Computed values

Task: estimate the PET-OMAD-S (machine-learned potential) result for LiAu2Al (space group #225) (remark: without LO-TO splitting).
Answer: highest zone-center phonon frequency 378 cm-1

Q: What does TASK give for 2H-LiNbS2 (space group P63/mmc)?
A: The hole mass (harmonic mean over directions) is 0.527 m_e.

Q: What does PBEsol give for ZnO (zinc monoxide) (pressure: 8 GPa)?
A: The change in volume is -4.792 %.

Task: estimate the HSE06 result for SrBr2 (strontium dibromide) (space group #225) (lattice fixed to that of SrCl2).
Answer: computed smallest direct gap 5.335 eV

Task: estimate the LDA result for zinc blende Si0.5Ge0.5 (-2.4% equibiaxial strain in (001)) (remark: without LO-TO splitting).
Answer: highest zone-center phonon frequency 432 cm-1
When Si0.5Ge0.5 (diamond-type random alloy, Fd-3m) is measured, the highest zone-centre phonon is 490 cm⁻¹ (film, 300 K, Raman scattering).

Task: estimate the PBEsol result for CaPt5 (space group #191).
Answer: resistivity times mean free path, ρλ (along c) 8.640 10⁻¹⁶ Ω m²

Q: What does PET-OMAD-S (machine-learned potential) give for rock-salt RbI (space group Fm-3m) (remark: without LO-TO splitting)?
A: The highest zone-center phonon frequency is 69 cm-1.
As measured, RbI (Fm-3m) has a highest zone-centre phonon of 76 cm⁻¹ (film, far-infrared transmission).

Q: What does PBEsol give for ordered AlAs0.5P0.5 (space group #115) (superlattice, 4/4 stacking)?
A: The density is 3.057 g/cm³, the mean distance to the nearest neighbour is 2.412 Å, the lattice constant a is 3.947 Å, the lattice constant c is 22.30 Å, the mean distance from P to its 4 nearest neighbours is 2.386 Å and the mean distance from As to its 4 nearest neighbours is 2.446 Å.